## CsAuAgCl3 in No. 40, (001) in-plane biaxial strain of +1.2%
BLYP results
remark: doubtful
hole mass (harmonic mean over directions): 3.709 m_e

## Zn2STe in No. 115
PBEsol results
hole mass (harmonic mean over directions): 0.231 m_e

## α-PbF2, (010) in-plane biaxial strain of +1%
r2SCAN results
remark: doubtful
hole mass (harmonic mean over directions): 1.672 m_e

## MgScGaO4 in No. 74
PBEsol results
remark: doubtful
hole mass (harmonic mean over directions): 1.189 m_e

## Sn4GeSiO8 in No. 156
PBEsol results
remark: doubtful
hole mass (harmonic mean over directions): 0.867 m_e

## Pb2HfTiO6 in No. 99
PBE results
hole mass (harmonic mean over directions): 0.562 m_e
shear modulus (Hill average): 44.04 GPa
Young's modulus (Hill average): 115.2 GPa
elastic constant C11: 242.8 GPa
elastic constant C12: 74.46 GPa

## KTaO3 in No. 221, (111) in-plane biaxial strain of +2.4%
revPBE results
remark: doubtful
hole mass (harmonic mean over directions): 1.590 m_e

## Y2TaAsO8 in No. 8
r2SCAN results
remark: doubtful
hole mass (harmonic mean over directions): 3.159 m_e

## PbAl2TiO6 in No. 123, at the lattice parameters of PbAl2HfO6
r2SCAN results
hole mass (harmonic mean over directions): 0.417 m_e

## TiSiC2 in No. 156
LDA results
hole mass (harmonic mean over directions): 0.300 m_e

## Mg4CdZnAs4 in No. 6
PBEsol results
hole mass (harmonic mean over directions): 0.345 m_e

## BaCaHfZrO6 in No. 47, at the lattice parameters of BaPbHfZrO6
r2SCAN results
remark: doubtful
hole mass (harmonic mean over directions): 1.261 m_e

## rock-salt SrO
r2SCAN results
hole mass (harmonic mean over directions): 0.898 m_e

## 2H-WS2 in No. 194, (0001) in-plane biaxial strain of +3%
optB88-vdW results
hole mass (harmonic mean over directions): 0.589 m_e
energy relative to the unstrained cell: 28.63 meV/atom
mean in-plane stress, positive in tension: 7.927 GPa
observed: WS2 (single layer, P63/mmc): hole mass 0.4 m_e (monolayer, film, 110 K, ARPES)

## tetragonal PbTiO3 in P4mm, -0.8% biaxial strain in the (110) plane
LDA results
hole mass (harmonic mean over directions): 0.427 m_e
energy relative to the unstrained cell: 1.124 meV/atom
mean in-plane stress, positive in tension: -1.888 GPa

## HfZr2SiO8 in No. 38
PBEsol results
remark: doubtful
hole mass (harmonic mean over directions): 2.313 m_e